r2SCAN gives Ca2Pd2O5 (P21/m) a volume per atom of 12.2 A^3/atom.

r²SCAN+U predicts that MnFe<sub>3</sub>O<sub>2</sub>(PO<sub>4</sub>)<sub>2</sub> (C2) has a volume per atom of 11.3 A^3/atom.

r2SCAN gives Zn3Sb2As4 (P21) a volume per atom of 25.1 A^3/atom.

r²SCAN+rVV10 predicts that ZnAu<sub>3</sub>GaSe<sub>4</sub> (P2/m) has a volume per atom of 23.6 A^3/atom.

r²SCAN+rVV10 predicts that MgIn2SnO6 (Pcca) has a volume per atom of 12.2 A^3/atom.

r²SCAN+rVV10 predicts that Cu<sub>2</sub>SnO<sub>5</sub> (P6<sub>3</sub>/mmc) has a volume per atom of 11.2 A^3/atom.

r2SCAN gives Cs<sub>5</sub>GeO<sub>3</sub>(NH)(NH<sub>2</sub>) (P1) a volume per atom of 21.1 A^3/atom.

r2SCAN predicts that Zn<sub>9</sub>Ti<sub>3</sub>V<sub>4</sub>N<sub>16</sub> (P-4) has a volume per atom of 11.6 A^3/atom.

r²SCAN+U gives Fe<sub>2</sub>GeO<sub>5</sub> (P-1) a volume per atom of 11.1 A^3/atom.

r²SCAN+U gives Cu<sub>3</sub>Si<sub>2</sub>O<sub>7</sub> (P-3m1) a volume per atom of 13.9 A^3/atom.

r²SCAN+U gives Ni2Al6O11 (P-1) a volume per atom of 9.3 A^3/atom.

r²SCAN+rVV10 gives Sn<sub>2</sub>Sb<sub>2</sub>Te<sub>5</sub> (C2/m) a volume per atom of 32.8 A^3/atom.

r2SCAN gives Zr<sub>2</sub>Re<sub>3</sub>Os (P6<sub>3</sub>/mmc) a volume per atom of 17.2 A^3/atom.

r²SCAN+U predicts that Fe<sub>2</sub>AlMoO<sub>6</sub> (R3) has a volume per atom of 10.2 A^3/atom.

r2SCAN predicts that V<sub>6</sub>Fe<sub>3</sub>B (Cmcm) has a volume per atom of 12.1 A^3/atom.

r2SCAN gives LaSc<sub>3</sub>InN<sub>5</sub> (R3m) a volume per atom of 12.9 A^3/atom.

r2SCAN gives Ca<sub>3</sub>ScAlSb<sub>4</sub> (P4<sub>1</sub>) a volume per atom of 29.4 A^3/atom.

r2SCAN predicts that WMo<sub>3</sub>N<sub>8</sub> (P-6m2) has a volume per atom of 9.5 A^3/atom.

r2SCAN gives SrYSnSb<sub>3</sub> (P-3m1) a volume per atom of 31.9 A^3/atom.

r²SCAN+U predicts that Li<sub>4</sub>Pb<sub>3</sub>Ni<sub>3</sub>Nb<sub>2</sub>O<sub>16</sub> (Cm) has a volume per atom of 11.6 A^3/atom.

r2SCAN gives Ce<sub>4</sub>Os<sub>3</sub> (C2/m) a volume per atom of 22.1 A^3/atom.

r2SCAN predicts that SrNiF<sub>6</sub> (P2/c) (no spin) has a volume per atom of 12.2 A^3/atom. When SrNiF6 (R-3m) is measured, the volume is 12.02 Å³/atom (diffraction).

HSE06 predicts that CuAsTe (Pnma) has a volume per atom of 25.0 A^3/atom.

PBEsol gives Fe<sub>3</sub>Ni<sub>2</sub> (C2/m) a volume per atom of 10.9 A^3/atom.